Simulation summary

NbWSi4 [F222]; PET-OMat-S (machine-learned potential); formation energy -0.39 eV/atom
MnGeS2 [C2/m], biaxial ε∥ = -1.5%, (001) plane; HSE06; largest spin moment on one atom 4.442 μB
Hf2SSe2Te [Cm], ε_[001] = -1.2%, uniaxial; PBE+D3(BJ); density of states within about 0.4 eV of the Fermi level 0.155 states/eV per atom; energy relative to the unstrained cell 1.253 meV/atom; uniaxial stress, positive in tension -1.165 GPa
MgMnPtO4 [Imma]; PBE+U; largest spin moment on one atom 4.550 μB
SrPbZr2S6 [Pmm2]; PET-MAD-S 1.6 (machine-learned potential); shear modulus (Hill average) 19.02 GPa; Young's modulus (Hill average) 50.61 GPa; Poisson's ratio (Hill average) 0.330; longitudinal speed of sound in a polycrystal 4.173 km/s; transverse speed of sound in a polycrystal 2.101 km/s; elastic Debye temperature 237.4 K
Tl4PbTe3 [I4/mcm], biaxially strained by +2.25% in the (001) plane, cell otherwise fixed; PET-MAD-S 1.6 (machine-learned potential); energy relative to the unstrained cell 6.735 meV/atom; mean in-plane stress, positive in tension 1.355 GPa
beta′-NbRu, ε_[110] = +2.4%, uniaxial; PET-OMat-S (machine-learned potential); energy relative to the unstrained cell 3.932 meV/atom; uniaxial stress, positive in tension 3.310 GPa
rock-salt LaTe [Fm-3m]; WC; volume 33.1 Å³/atom [lab value: volume 33.11 Å³/atom (diffraction)]
TaTiCN [R3m]; LDA; density 10.52 g/cm³; mean distance to the nearest neighbour 2.138 Å; lattice constant a 3.049 Å; lattice constant c 14.98 Å; mean distance from the Ti site to its 6 nearest neighbours 2.141 Å
Zr3SiO8 [Amm2]; HSE06; computed band gap 5.07 eV
HfZrTi2Mo2N6 [Pm]; PET-OMAD-S (machine-learned potential); volume 10.3 Å³/atom
Al2NP [P3m1], ε_[1-100] = -1.2%, uniaxial; PBE (remark: doubtful: the k-mesh, or the interpolation on it, may be too coarse); lowest optical phonon at the zone centre (negative if imaginary) 145.5 cm⁻¹
zinc-blende SiGe; PBE; volume 22.1 Å³/atom
MnCoTe2 [P-3m1]; PET-OMat-S (machine-learned potential); volume 20.0 Å³/atom
In3Ga2AlAs6 [P3m1]; PBEsol; computed band gap 0.00 eV
cubic titanium(IV) oxide [Fm-3m]; HSEsol; computed band gap 2.48 eV [lab value: TiO2 (anatase, I41/amd): band gap 3.2 eV]
AlB2As3 [P-6m2]; PBE+D3(BJ); lattice constant a 3.387 Å; lattice constant c 21.18 Å; density 4.314 g/cm³; mean distance to the nearest neighbour 2.095 Å
NiAs-type CrSb [P63/mmc], at 5 GPa; PBE (remark: doubtful); mean Fermi velocity 4.256 10⁵ m/s
HFeSe2 [Cmcm]; PBEsol (remark: doubtful); density of states within about 0.2 eV of the Fermi level 0.718 states/eV per atom
MgZn3S4 [Pm], ε_[010] = +1.2%, uniaxial; PBEsol; volume 20.1 Å³/atom
SnHfSiO6 [P2], ε_[010] = -3%, uniaxial; PBEsol (remark: doubtful); hole mass (harmonic mean over directions) 3.617 m_e
ScBiO3 [Cc], -2.4% biaxial strain in the (100) plane; PBEsol; energy relative to the unstrained cell 10.36 meV/atom; mean in-plane stress, positive in tension -4.996 GPa
trigonal Te [P3121], -0.5% biaxial strain in the (10-10) plane; PBE+D3(BJ) (remark: without LO-TO splitting); highest zone-center phonon 128 cm-1 [lab value: unstrained Te (P3221): highest zone-centre phonon 141 cm⁻¹ (Raman at room temperature)]
NiPtAl5 [R3m]; PBEsol; density 6.279 g/cm³; mean distance to the nearest neighbour 2.610 Å; lattice constant a 2.839 Å; lattice constant c 44.17 Å; mean distance from the Pt site to its 12 nearest neighbours 2.733 Å
δ-hafnium(III) nitride; PBE; formation energy -1.75 eV/atom [lab value: formation enthalpy -88.2 kcal/mol (B1, 298 K)]
InCuO [Cmme]; PBE; volume 18.7 Å³/atom
L12 Pt3Sn, at 6 GPa; MS2; computed band gap 0.00 eV
copper difluoride (CuF2) [Pbca]; MACE-MPA-0+D3(BJ) (machine-learned potential); volume 11.8 Å³/atom [lab value: CuF2 (P21/c): volume 11.57 Å³/atom (diffraction)]
Ga3P2N [Cmc2_1]; PBEsol; volume 16.7 Å³/atom
Cu2TlTe2 [I4/mmm]; TPSS; density of states within about 0.2 eV of the Fermi level 0.338 states/eV per atom
ice VIII (H2O) [I41/amd], +1% biaxial strain in the (001) plane, other dimensions held; HSE06@PBE; computed smallest direct gap 7.478 eV [lab value: unstrained H2O (ice, P63/mmc): optical gap 7.4 eV (ultraviolet absorption edge)]
Ti2MnIr [P4/mmm]; SevenNet-l3i5 (machine-learned potential); elastic constant C44 61.99 GPa; Poisson's ratio (Hill average) 0.360; longitudinal speed of sound in a polycrystal 4.900 km/s; transverse speed of sound in a polycrystal 2.290 km/s; elastic Debye temperature 315.1 K